With DFT (PBE), we obtain for potassium manganese vanadium chloride (K2MnVCl6) (P21/c, No. 14) a density of 2.69 g/cm3, an energy relative to the most stable decomposition products of 33 meV atom⁻¹ and a cohesive energy (E_coh) of 3.45 eV/atom.

With DFT (r2SCAN), we obtain for potassium copper indium selenide (KCuIn2Se4) (Cc, No. 9) (remark: the crystal is unstable) an exothermicity of the O2 uptake reaction of 5.88 eV per molecule.

Calculations on Mo4MnSiB2 (I4/mcm) with DFT (r2SCAN) yield a largest atomic magnetic moment of 2.62 Bohr magnetons, a spontaneous magnetization of 0.00 T, a modulus of the electron spin polarization P(EF) of 0.0 % and an energy of the lowest non-ferromagnetic order relative to the ferromagnetic state of -27 meV per magnetic atom.

With DFT (r2SCAN), we obtain for ClNi2O7 (P-3, No. 147) (remark: the magnetic order is undecided) a largest atomic magnetic moment of 1.69 Bohr magnetons, a spontaneous magnetization of 0.09 T and an energy of the lowest non-ferromagnetic order relative to the ferromagnetic state of 0.0 meV per magnetic atom.

With DFT (PBE), we obtain for Li2Rb2S4Si (C222, No. 21) a ΔEf of -1.2 eV/atom.

With DFT (r2SCAN), we obtain for cesium potassium yttrium fluoride (Cs2KYF6) (P21/c, No. 14) a ΔEf of -3.6 eV/atom.

Calculations on sodium strontium antimonide (NaSrSb) (Pnma, No. 62) with DFT (PBE) yield a magnetic moment of 0.0 Bohr magnetons per atom.

Calculations on lithium chromium manganese phosphide (Li3CrMnP2) (Pccm, No. 49) with DFT (r2SCAN) yield a ΔEf of -0.6 eV/atom.

With DFT (r2SCAN), we obtain for CrNi intermetallic (P4/mmm, No. 123) a density of 7.89 g/cm3, an energy relative to the most stable decomposition products of 3 meV atom⁻¹, a cohesive energy (E_coh) of 4.07 eV/atom and a density of states at the Fermi level of 0.80 per eV per atom.

With hybrid DFT (HSE06), we obtain for lithium zinc aluminum selenide (LiZn2AlSe4) (I-42m, No. 121) a computed Eg (direct) of 3.16 eV.

Calculations on NiAuGa2 intermetallic (P-3m1, No. 164) with DFT (r2SCAN) yield a ΔEf of -0.3 eV/atom.

With hybrid DFT (HSE06), we obtain for Be2Al2Se5 (P21) a computed Eg (direct) of 4.01 eV.

With hybrid DFT (HSE06), we obtain for vanadium technetium fluoride (VTcF6) (R-3, No. 148) a V/N of 15 Å3/atom.

With DFT (r2SCAN), we obtain for ScV2B4C (P63/mmc) (no spin) a bulk modulus B0 of 251 GPa.

Calculations on FNaRaS (R-3m, No. 166) with DFT (r2SCAN) yield a ΔEf of -2.6 eV/atom.

Calculations on cubic H3La with DFT (r2SCAN) yield a bulk modulus B0 of 81 GPa. Measurements on it find a bulk modulus of 90 GPa.

Calculations on ClLuO (P-3m1, No. 164) with GW (G0W0 from r2SCAN) yield a computed band gap of 7.0 eV.

With DFT (r2SCAN), we obtain for Au2Ga2Sn intermetallic (P63/mmc, No. 194) a V/N of 20 Å3/atom.

With DFT (PBEsol), we obtain for BeB2C2 (Pmmn) (compare: mixture) a volume V from the PBE functional revised for solids (PBEsol) of 7.70 Å3/atom and a PBEsol formation energy of -0.096 eV/atom.

Calculations on strontium iron selenide (Sr4FeSe5) (P4/nmm, No. 129) with DFT (r2SCAN) yield a magnetic moment of 0.0 Bohr magnetons per atom.

With DFT (PBEsol), we obtain for cubic Ca2Si a ΔEf of -0.5 eV/atom. Measurements on Ca2Si (Pnma) find a formation enthalpy of -168 kJ/mol, or -0.5804 eV/atom (powder, 298 K, Knudsen effusion mass spectrometry and microbalance).

Calculations on ThZr2O6 (Pmmn) with DFT (r2SCAN) yield a magnetic moment of 0.0 Bohr magnetons per atom.

With r2SCAN+rVV10, we obtain for cesium lead cadmium fluoride (Cs2PbCdF6) (Fm-3m, No. 225) a magnetic moment of 0.0 Bohr magnetons per atom.

With BEEF-vdW, we obtain for Na2Pd2O3 (P-1) (compare: mixture) a formation energy calculated with the BEEF-vdW functional of -0.909 eV/atom, a formation energy uncertainty from the BEEF-vdW ensemble of 0.212 eV/atom, an ensemble spread of the energy of decomposition into competing phases of 3 meV atom⁻¹ and a share of ensemble functionals that energetically favor it over the mixture of competing phases of 0.0 %.

Calculations on ordered Ga0.8Al0.2N (P63mc, No. 186) with DFT (r2SCAN) yield a V/N of 11 Å3/atom.

Calculations on EuIn2 intermetallic (P63/mmc, No. 194) with DFT (PBE) yield a largest atomic magnetic moment of 6.84 Bohr magnetons, a spontaneous magnetization of 0.95 T, a modulus of the electron spin polarization P(EF) of 53 % and an energy of the lowest non-ferromagnetic order relative to the ferromagnetic state of 4 meV per magnetic atom.

Calculations on BaFMnP (P4/nmm, No. 129) with DFT (r2SCAN) yield a density of 4.87 g/cm3, an energy relative to the most stable decomposition products of -18 meV atom⁻¹ and a cohesive energy (E_coh) of 4.63 eV/atom.

With QSGW with the vertex, we obtain for silver gallium telluride (AgGaTe2) (I-42d, No. 122) a quasiparticle band gap from QSGW including vertex corrections of 1.49 eV and a minimum vertical gap Eg,dir at the vertex-corrected QSGW level of 1.49 eV. In experiments on it, the band gap is 1.36 eV and the band gap is 1.32 eV.

Calculations on rubidium rhodium fluoride (RbRhF4) (I4/mcm, No. 140) with DFT (r2SCAN) yield a ΔEf of -2.3 eV/atom.

With DFT (PBE), we obtain for barium cadmium telluride (Ba3CdTe4) (I-43m, No. 217) a density of 5.81 g/cm3, an energy relative to the most stable decomposition products of 96 meV atom⁻¹ and a cohesive energy (E_coh) of 3.39 eV/atom.

Calculations on A15 Cr3Ge with DFT (PBE) yield a density of 7.89 g/cm3, an energy relative to the most stable decomposition products of -109 meV atom⁻¹, a cohesive energy (E_coh) of 4.13 eV/atom and a density of states at the Fermi level of 0.79 per eV per atom. Experiment gives it a density of 7.68 g/cm³ (cubic, theoretical).

With hybrid DFT (HSE06), we obtain for K3Na2Se4I (R-3m) a computed Eg (direct) of 1.97 eV.